DFT results

Calculations on lime (CaO) (under uniaxial strain of -1.6% in the [111] direction) with DFT-PBE yield a direction-averaged hole mass mh (harmonic mean) of 0.871 m_0, a strain-induced change in total energy of 2.109 meV/atom and a σ (uniaxial, tension positive) of -2.856 GPa.
With DFT (LDA), we obtain for AlBPSb in P3m1, trigonal a direction-averaged hole mass mh (harmonic mean) of 0.287 m_0.
Calculations on barium triselenide (BaSe3) in P-421m, tetragonal with DFT-PBEsol yield a direction-averaged hole mass mh (harmonic mean) of 0.725 m_0, a G_VRH of 23.35 GPa, a Young's modulus (Voigt–Reuss–Hill average) of 57.59 GPa, a C11 of 58.68 GPa and a C12 of 34.24 GPa.
With DFT-PBEsol, we obtain for boron nitride (BN) in F-43m, cubic a direction-averaged hole mass mh (harmonic mean) of 0.518 m_0.
With DFT-PBEsol, we obtain for dipotassium tetrabromopalladate (K2PdBr4) in P4/mmm, tetragonal (uniaxial [001] strain of +3%, laterally clamped) (remark: doubtful) a direction-averaged hole mass mh (harmonic mean) of 3.587 m_0.
With optB86b-vdW, we obtain for Al2BP3 in I-4m2 (+1% uniaxial strain along [100]) a direction-averaged hole mass mh (harmonic mean) of 0.343 m_0.
With LAK, we obtain for potassium bromoplatinite (K2PtBr4) in P4/mmm, tetragonal (+2% isotropic strain within the (001) plane) (remark: doubtful) a direction-averaged hole mass mh (harmonic mean) of 2.253 m_0.
As measured, ZnTe (F-43m) has a hole mass of 0.65 m_e (zincblende, 300 K). With WC, we obtain for zinc telluride (ZnTe) in F-43m, cubic a direction-averaged hole mass mh (harmonic mean) of 0.180 m_0.
Calculations on ordered Mg0.75Zn0.25O in Pm-3m, cubic (-1% isotropic strain within the (001) plane) with DFT-PBEsol (remark: doubtful) yield a direction-averaged hole mass mh (harmonic mean) of 0.901 m_0.
With DFT (r2SCAN), we obtain for Al2GaN3 in I4/mmm, tetragonal a direction-averaged hole mass mh (harmonic mean) of 0.728 m_0.
When SiC (6H, P63mc) is measured, the hole mass is 1 m_e (p-type, Hall measurements). Calculations on 6H-SiC in P63mc (+3% uniaxial strain along [0001], other dimensions held) with DFT-PBEsol yield a direction-averaged hole mass mh (harmonic mean) of 0.688 m_0, a strain-induced change in total energy of 14.86 meV/atom and a σ (uniaxial, tension positive) of 15.29 GPa.
Calculations on ordered Mg0.5Zn0.5O in P4/mmm, tetragonal (+1.2% isotropic strain within the (001) plane) with PW91 yield a direction-averaged hole mass mh (harmonic mean) of 0.771 m_0, a strain-induced change in total energy of 1.983 meV/atom and a mean in-plane stress (negative in compression) of 2.834 GPa.
Calculations on Ba2PCl in R-3m, rhombohedral with DFT-PBEsol (remark: doubtful) yield a direction-averaged hole mass mh (harmonic mean) of 1.325 m_0.
Calculations on ordered Sn0.5Si0.5O2 in I-4, tetragonal (with the lattice vectors of GeSiO4) with DFT-PBEsol (remark: doubtful) yield a direction-averaged hole mass mh (harmonic mean) of 3.163 m_0.
Calculations on B2AsSb in R3m, rhombohedral (at a pressure of 8 GPa) with rSCAN yield a direction-averaged hole mass mh (harmonic mean) of 0.218 m_0.
With DFT (r2SCAN), we obtain for ordered Ge0.25Si0.75 in P3m1, trigonal a direction-averaged hole mass mh (harmonic mean) of 0.214 m_0.
Calculations on ZrSiC2 in P3m1 (-1.2% uniaxial strain along [11-20]) with rSCAN yield a direction-averaged hole mass mh (harmonic mean) of 0.358 m_0.
With DFT-PBEsol, we obtain for ordered Li2Se0.25S0.75 in Pm-3m, cubic a direction-averaged hole mass mh (harmonic mean) of 0.656 m_0, a G_VRH of 31.71 GPa, a Young's modulus (Voigt–Reuss–Hill average) of 75.45 GPa, a highest zone-center phonon frequency of the computed cell of 504.7 cm-1, an alloy formation enthalpy from the Fm-3m parent compounds Li2S and Li2Se of 5.025 meV/atom and a ν_VRH of 0.190.
Calculations on lanthanum oxide chloride (LaOCl) in P4/nmm, tetragonal with r²SCAN+D4 (remark: doubtful) yield a direction-averaged hole mass mh (harmonic mean) of 1.626 m_0.
Calculations on YGaN2 in P3m1, trigonal (-2.25% isotropic strain within the (11-20) plane) with DFT (LDA) (remark: doubtful) yield a direction-averaged hole mass mh (harmonic mean) of 2.231 m_0.
With DFT (LDA), we obtain for β-cristobalite silicon(IV) oxide in I-42d, tetragonal a direction-averaged hole mass mh (harmonic mean) of 3.667 m_0.
Calculations on α-Zr2N2S ((0001) plane strained biaxially by +2%, remaining dimensions unchanged) with mBJ yield a direction-averaged hole mass mh (harmonic mean) of 0.529 m_0.
In the lab, InPS4 (I-4) shows a C11 of 43.8 GPa (Brillouin scattering) and a C12 of 8.9 GPa (Brillouin scattering). Calculations on InPS4 in I-4, tetragonal with DFT-PBEsol yield a direction-averaged hole mass mh (harmonic mean) of 0.783 m_0, a G_VRH of 12.64 GPa, a Young's modulus (Voigt–Reuss–Hill average) of 31.59 GPa, a C11 of 36.62 GPa and a C12 of 4.84 GPa.
Calculations on HfPtSi in F-43m, cubic (-1.2% isotropic strain within the (001) plane) with DFT (LDA) yield a direction-averaged hole mass mh (harmonic mean) of 0.438 m_0.
With DFT (r2SCAN), we obtain for NaCl-type sodium bromide (at a pressure of 6 GPa) a direction-averaged hole mass mh (harmonic mean) of 0.841 m_0.
With DFT (LDA), we obtain for HfNiGe in F-43m, cubic a direction-averaged hole mass mh (harmonic mean) of 0.546 m_0, a G_VRH of 95.45 GPa, a Young's modulus (Voigt–Reuss–Hill average) of 241.4 GPa, a C11 of 294.0 GPa and a C12 of 109.3 GPa.
As measured, unstrained Cu2O (cuprite, Pn-3m) has a hole mass of 0.58 m_e. Calculations on cuprite (red copper oxide) (+0.5% isotropic strain within the (001) plane) with RPBE yield a direction-averaged hole mass mh (harmonic mean) of 0.364 m_0.
With DFT-PBEsol, we obtain for Li2ZrN2 in P-3m1 (-0.8% biaxial strain in the (0001) plane) a direction-averaged hole mass mh (harmonic mean) of 0.501 m_0, a G_VRH of 122.0 GPa, a Young's modulus (Voigt–Reuss–Hill average) of 285.8 GPa, a C11 of 382.1 GPa and a C12 of 76.58 GPa.
With DFT-PBE, we obtain for TiSiC2 in P3m1 a direction-averaged hole mass mh (harmonic mean) of 0.383 m_0.
As measured, unstrained AlAs (F-43m) has a shear modulus of 44 GPa and a Young's modulus of 116 GPa. Calculations on zincblende aluminium arsenide in F-43m, cubic (-2.4% isotropic strain within the (110) plane) with DFT-PBEsol yield a direction-averaged hole mass mh (harmonic mean) of 0.246 m_0, a G_VRH of 40.05 GPa, a Young's modulus (Voigt–Reuss–Hill average) of 103.1 GPa, a strain-induced change in total energy of 12.39 meV/atom and a mean in-plane stress (negative in compression) of -3.639 GPa.
Calculations on NaNO2 in Imm2 (+0.5% biaxial strain in the (010) plane) with DFT (r2SCAN) (remark: doubtful) yield a direction-averaged hole mass mh (harmonic mean) of 8.989 m_0.
Calculations on B4P3N in P-43m, cubic with GFN1-xTB (tight binding) yield a direction-averaged hole mass mh (harmonic mean) of 0.313 m_0, a G_VRH of 159.8 GPa, a Young's modulus (Voigt–Reuss–Hill average) of 376.9 GPa, a highest zone-center phonon frequency of the computed cell of 831.3 cm-1, an alloy formation enthalpy from the F-43m parent compounds BP and BN of 303.7 meV/atom and a ν_VRH of 0.179.